At the r²SCAN level, Na2S8Sn2Zn3 in #7 shows a computed least direct gap of 1.97 eV.
According to HSE06, HgMo2Te4 in #164 has a computed least direct gap of 1.26 eV.
According to HSE06, KSc3In2Se6 in C2/m has a computed least direct gap of 1.43 eV and a computed band gap with spin-orbit coupling of 1.04 eV.
According to r²SCANh, As2MgSn in #115 has a computed least direct gap of 0.78 eV, a computed band gap with spin-orbit coupling of 0.69 eV, a density of 4.45 g/cm³ and an energy above competing phases of 21 meV/atom.
According to HSE06, As8Sn2Sr4Th3 in #166 has a computed least direct gap of 0.68 eV.
According to HSE06, AlGeTe in #166 has a computed least direct gap of 1.28 eV and a computed band gap with spin-orbit coupling of 1.21 eV.
At the HSE06 level, B4MoSc in #55 shows a computed least direct gap of 0.61 eV and a computed band gap with spin-orbit coupling of 0.45 eV.
At the HSE06 level, phenacite-type germanium nitride shows a computed least direct gap of 3.70 eV.
According to HSE06, Cd3MgS4 in #215 has a computed least direct gap of 2.70 eV.
According to HSE06, BFS in #158 has a computed least direct gap of 5.40 eV.
According to HSE06, KLaTe2 in #166 has a computed least direct gap of 2.81 eV and a computed band gap with spin-orbit coupling of 1.91 eV.
At the HSE06 level, BaInF5 in P21/c shows a computed least direct gap of 7.23 eV.
At the HSE06 level, Lu2Ni2O7 in #227 shows a computed least direct gap of 1.86 eV.
At the HSE06 level, CdHgO2 in #91 shows a computed least direct gap of 2.14 eV, a computed band gap with spin-orbit coupling of 2.16 eV, a density of 7.73 g/cm³ and an energy above competing phases of 59 meV/atom.
At the HSE06 level, tantalum pentoxide in #225 shows a computed least direct gap of 4.76 eV, a computed band gap with spin-orbit coupling of 4.70 eV, a density of 6.54 g/cm³ and an energy above competing phases of 18 meV/atom. Experiment gives Ta2O5 (Amm2) a band gap of 4.0 eV (powder, diffuse reflectance). Experiment gives Ta2O5 (orthorhombic) a density of 8 g/cm³. Experiment gives Ta2O5 (phase not stated) a band gap of 4.2 eV (300 K).
At the HSE06 level, N3TmW in #15 (remark: 4f levels left out) shows a computed least direct gap of 3.40 eV and a computed band gap with spin-orbit coupling of 3.21 eV.